* MoSeTe in R3m: SevenNet-0+D3(BJ) (machine-learned potential) atomic volume 22 A^3/atom
* HfGeZr2O8 in P1, -0.75% uniaxial strain parallel to [100]: DFT-PBE maximum distance from Ge to its first-shell neighbors 1.945 Å, strain averaged over the two transverse directions 0.197 %
* SrGeTeS6 in P-31m: DFT-r2SCAN theoretical bandgap 0.0 eV
* SrHfNi4Si4 in C2/m, biaxial ε∥ = -3%, (010) plane: DFT-PBEsol (remark: doubtful) strain energy per atom 23.30 meV atom⁻¹
* RuMnPtNi in Pmmm: DFT-PBEsol (remark: doubtful) magnetization M 0.7 μB/atom
* FeAl2O4 in I41/amd: PBE+U atomic volume 10 A^3/atom [experiment: FeAl2O4 (Fd-3m): volume = 9.69 Å³/atom (diffraction)]
* Al2AsP in P-4m2, +3% uniaxial strain parallel to [001]: GFN1-xTB (tight binding) strain energy per atom 3.692 meV atom⁻¹, tension-positive uniaxial stress 1.922 GPa
* W2Mo in P-3m1, biaxial ε∥ = -0.75%, (0001) plane: WC density of electronic states g(E) within roughly 0.2 eV on either side of the Fermi level 0.497 states/eV per atom, Fermi-surface average of vF 8.027 10⁵ m/s
* Fe2Co2N in P4/mmm, under biaxial strain of +1.6% in the (001) plane, other dimensions fixed: DFT-r2SCAN magnetization M 1.8 μB/atom
* In4Ga2P5As in Pm, under biaxial strain of +2% in the (100) plane, other dimensions fixed: PET-OMAD-S (machine-learned potential) strain energy per atom 8.352 meV atom⁻¹, avg. in-plane stress (+ = tension) 2.664 GPa
* Sr2TiNbO6 in P4/mmm, -2.4% uniaxial strain parallel to [001]: DFT-PBE density of electronic states g(E) within roughly 0.2 eV on either side of the Fermi level 0.190 states/eV per atom
* IrPdNi2Si4 in Pm: DFT-r2SCAN (remark: doubtful: it includes the strain energy of another functional's geometry) ΔHf -0.5 eV per atom
* beta-BeO, biaxial ε∥ = -1%, (001) plane: GW (G0W0 from PBE) theoretical lowest direct bandgap 10.12 eV [experiment: unstrained BeO (wurtzite, P63mc): band gap = 10.6 eV]
* YNi2P2 in I4/mmm: DFT-PBE (remark: doubtful: it includes the strain energy of another functional's geometry) ΔHf -1.0 eV per atom
* Sn7Si9 in R3m, biaxial ε∥ = -4.5%, (0001) plane: SevenNet-l3i5 (machine-learned potential) strain energy per atom 35.77 meV atom⁻¹, avg. in-plane stress (+ = tension) -4.823 GPa
* NiAs-type CrTe in P63/mmc, -1% uniaxial strain parallel to [11-20]: DFT-PBEsol theoretical bandgap 0.0 eV [experiment: unstrained CrTe (B8_1 (NiAs type), P63/mmc): band gap = 0 eV (metallic, no gap)]
* SrSi2 in P4132: optB88-vdW atomic volume 24 A^3/atom [experiment: volume = 23.26 Å³/atom (diffraction)]
* Mg2ZnO3 in Pmmm: DFT-PBEsol lattice constant a 2.996 Å, unit cell dimension b 4.229 Å, c lattice constant 8.978 Å, crystallographic density Dx 4.729 g cm⁻³, mean nearest-neighbor separation 2.108 Å, d_min(O–first shell) 2.090 Å
* AgCuGeTe3 in Cm: DFT-PBE density of electronic states g(E) within roughly 0.2 eV on either side of the Fermi level 0.209 states/eV per atom, arithmetic mean of the Voigt and Reuss shear moduli 15.89 GPa, VRH-averaged elastic modulus E 42.42 GPa
* HfTi3O8 in Cmmm, biaxial ε∥ = +3%, (100) plane: GLLB-SC (remark: doubtful) electron effective mass m* 1.47 m₀
* Ga3As2Sb in Pm: DFT-PBE atomic volume 26 A^3/atom
* Si7C4Ge3 in Imm2, biaxial ε∥ = +3%, (001) plane: DFT-PBEsol density of electronic states g(E) within roughly 0.4 eV on either side of the Fermi level 0.138 states/eV per atom, strain energy per atom 16.68 meV atom⁻¹, avg. in-plane stress (+ = tension) 6.093 GPa
* CePb2TaO6 in R3: DFT-PBE (remark: doubtful: the gap is so narrow that the bands may be crossed or inverted) theoretical bandgap 0.1 eV
* alpha-quartz SiO2 in P3121: DFT-PBE relative energy vs. the P41212 polymorph -7.89 meV atom⁻¹